{"formula": "orthorhombic Mo2C", "case": "biaxially strained by +3% in the (001) plane", "xc": "MACE-MPA-0 (machine-learned potential)", "energy relative to the unstrained cell [meV/atom]": 30.65, "mean in-plane stress, positive in tension [GPa]": 12.65}
{"formula": "epsilon-TiH2", "sg": "I4/mmm", "case": "+0.5% biaxial strain in the (110) plane", "xc": "DFT-PBEsol", "calculated band gap [eV]": 0.00, "measured": "unstrained TiH2 (phase not stated): band gap = 0 eV (a metal, no gap)"}
{"formula": "Al2PSb", "sg": "R3m", "case": "(11-20) in-plane biaxial strain of -2.4%, no out-of-plane cell relaxation", "xc": "DFT-PBEsol", "remark": "without LO-TO splitting", "highest zone-center phonon frequency [cm⁻¹]": 441}
{"formula": "Ba3BPO3", "sg": "P63/mmc", "case": "biaxially strained by +2% in the (0001) plane", "xc": "DFT-PBEsol", "remark": "without LO-TO splitting", "highest zone-center phonon frequency [cm⁻¹]": 1159}
{"formula": "NiAl5", "sg": "C2/m", "case": "+1.5% biaxial strain in the (001) plane", "xc": "DFT-r2SCAN", "calculated band gap [eV]": 0.00}
{"formula": "Mg2PtLi", "sg": "P63/mmc", "xc": "DFT-PBEsol", "volume [Å³ per atom]": 17.5}
{"formula": "Cs3CuF5", "sg": "P4/mbm", "case": "+3% axial strain along [110] at fixed cross-section", "xc": "DFT-PBE", "calculated band gap [eV]": 1.37}
{"formula": "SnGe", "sg": "R-3m", "xc": "DFT (LDA)", "density of states within about 0.2 eV of the Fermi level [states/eV per atom]": 0.171}
{"formula": "PbSiGe2", "sg": "Pmm2", "case": "+0.8% uniaxial strain along [100]", "xc": "DFT-PBE", "volume [Å³ per atom]": 27.6}
{"formula": "SiGe", "sg": "P-6m2", "case": "biaxially strained by -0.5% in the (10-10) plane", "xc": "MACE-MPA-0 (machine-learned potential)", "energy relative to the unstrained cell [meV/atom]": 0.570, "mean in-plane stress, positive in tension [GPa]": -0.851}
{"formula": "Al3B3N4Sb2", "sg": "Cm", "xc": "PET-OMAD-S (machine-learned potential)", "formation energy [eV per atom]": -0.35}
{"formula": "HfSnS4", "case": "sheet", "xc": "DFT-PBEsol", "electron affinity [eV]": 6.33}
{"formula": "Na4Mn4PAs3", "sg": "Pmm2", "case": "spins alternating (100) planes", "xc": "HSEsol", "net magnetic moment [μB per atom]": 0.00}
{"formula": "ZrPtSe4", "sg": "P-3m1", "xc": "PBE+D3(BJ)", "resistivity times mean free path, ρλ (along c) [10⁻¹⁶ Ω m²]": 105.9}
{"formula": "Hf2Pd", "sg": "I4/mmm", "xc": "PET-OMat-S (machine-learned potential)", "shear modulus (Hill average) [GPa]": 43.16, "Young's modulus (Hill average) [GPa]": 116.6, "elastic constant C11 [GPa]": 192.6, "elastic constant C12 [GPa]": 86.69, "elastic constant C13 [GPa]": 117.8, "elastic constant C33 [GPa]": 146.2}
{"formula": "NbMoSe2Te2", "sg": "P-6m2", "xc": "PBE+D3(BJ)", "volume [Å³ per atom]": 22.4}
{"formula": "Co2Cu", "sg": "P-3m1", "case": "(0001) in-plane biaxial strain of +2%, no out-of-plane cell relaxation", "xc": "DFT-PBEsol", "mean distance to the nearest neighbour [Å]": 2.434, "shortest distance from Cu to its first shell of neighbours [Å]": 2.515, "longest distance from Cu to its first shell of neighbours [Å]": 2.552}
{"formula": "CeB6", "sg": "Pm-3m", "case": "-0.5% [111] uniaxial strain", "xc": "DFT-PBE", "net magnetic moment [μB per atom]": 0.11}
{"formula": "CoBr2", "case": "sheet, -1.5% biaxial strain in its plane", "xc": "DFT-PBE", "ionization potential [eV]": 5.45}
{"formula": "CoFePd3Ni3", "sg": "P-4m2", "xc": "revTPSS", "density of states within about 0.2 eV of the Fermi level [states/eV per atom]": 0.959, "spin polarisation near the Fermi level [%]": -70.02, "largest spin moment on one atom [μB]": 3.053}
{"formula": "wurtzite ZnS", "sg": "P63mc", "case": "biaxially strained by +2% in the (0001) plane", "xc": "Stillinger-Weber (force field)", "energy relative to the unstrained cell [meV/atom]": 4.617, "mean in-plane stress, positive in tension [GPa]": 1.893}
{"formula": "CuO", "sg": "Fm-3m", "case": "with the lattice vectors of NiO", "xc": "DFT-PBE", "mean Fermi velocity [10⁵ m/s]": 4.615, "shear modulus (Hill average) [GPa]": 39.81, "elastic constant C44 [GPa]": 48.24, "transverse speed of sound in a polycrystal [km/s]": 2.374, "elastic Debye temperature [K]": 380.2, "measured": "unstrained CuO (C2/c): shear modulus = 47 GPa (polycrystal, measured elastic data extrapolated to full density), Debye temperature = 390 K (calorimetric, low-temperature heat capacity)"}
{"formula": "WTe2", "case": "sheet", "xc": "HSEsol", "electron affinity [eV]": 3.40}
{"formula": "Nb5Al2C3", "sg": "R-3m", "xc": "SevenNet-l3i5 (machine-learned potential)", "volume [Å³ per atom]": 14.1}